Computed values

HfVSe4 (space group Cmmm), +2% uniaxial strain parallel to [100]
functional: PBEsol
net moment: 0.17 μB per atom

SnPbSi6 (space group R3m)
functional: PW91
remark: without LO-TO splitting
top optical phonon: 429 cm⁻¹

beta-HgS, lattice fixed to that of CdS
functional: PET-OMat-S+D3(BJ) (machine-learned potential)
shear modulus (Hill average): 15.12 GPa
Young's modulus (Hill average): 41.86 GPa
elastic constant C11: 70.86 GPa
elastic constant C12: 55.16 GPa
elastic constant C44: 23.40 GPa
Poisson's ratio (Hill average): 0.385
experiment: unstrained HgS (cubic, F-43m): C44 = 26.4 GPa; unstrained HgS (β, F-43m): C11 = 81.3 GPa (300 K), C12 = 62.2 GPa (300 K)

SnSSe (space group Cc), +0.8% uniaxial strain parallel to [010]
functional: r2SCAN
lattice constant a: 8.493 Å
lattice constant b: 8.600 Å
lattice constant c: 6.526 Å
density: 4.121 g/cm³
mean distance to the nearest neighbour: 2.458 Å
shortest distance from Se to its first shell of neighbours: 2.539 Å

B2 AuZn (space group Pm-3m), -2.4% isotropic strain within the (001) plane
functional: PBEsol
volume: 15.3 Å³ per atom
experiment: unstrained AuZn (Pm-3m): volume = 15.58 Å³/atom (diffraction)

CoSb6S2 (space group P-62m)
functional: LDA
volume: 22.0 Å³ per atom

WGa2B2 (space group Imm2)
functional: PET-OMat-S (machine-learned potential)
volume: 12.7 Å³ per atom

AgCuIn (space group P3m1)
functional: MACE-MPA-0 (machine-learned potential)
shear modulus (Hill average): 12.79 GPa
Young's modulus (Hill average): 36.17 GPa
elastic constant C11: 78.14 GPa
elastic constant C12: 65.73 GPa
elastic constant C13: 56.73 GPa
elastic constant C33: 126.0 GPa

Mg3Sc3Tl2 (space group Amm2)
functional: PBE
remark: doubtful: it includes the strain energy of another functional's geometry
energy of formation: -0.09 eV per atom

WTi3Si4 (space group Pm), -0.5% uniaxial strain parallel to [100]
functional: PBEsol
volume: 14.2 Å³ per atom

TiPt3SSe7 (space group Pm), under an applied pressure of 2 GPa
functional: r²SCAN+D3(BJ)
lattice constant a: 6.237 Å
lattice constant b: 3.642 Å
lattice constant c: 10.68 Å
density: 8.337 g/cm³
mean distance to the nearest neighbour: 2.461 Å
shortest distance from Se to its first shell of neighbours: 2.480 Å

In2Ga2AlN5 (space group C2221), uniaxially strained by +1% along [010], zero transverse strain
functional: TASK
hole mass (harmonic mean over directions): 0.408 m_e

MnSe (space group R-3m)
functional: BLYP
calculated band gap: 0.65 eV
experiment: MnSe (NaCl type, Fm-3m): band gap = 2.5 eV

TaCrP8 (space group C2), +1% isotropic strain within the (001) plane
functional: PBEsol
lattice constant a: 5.319 Å
lattice constant b: 11.12 Å
lattice constant c: 5.791 Å
density: 4.988 g/cm³
mean distance to the nearest neighbour: 2.247 Å
shortest distance from P to its first shell of neighbours: 2.201 Å

γ-Si3N4 (space group Fd-3m), +1.6% biaxial strain in the (110) plane
functional: BLYP
hole mass (harmonic mean over directions): 0.744 m_e

In4PO4I (space group C2/m), lattice fixed to that of Bi4PO4I
functional: HSE06
calculated band gap: 0.00 eV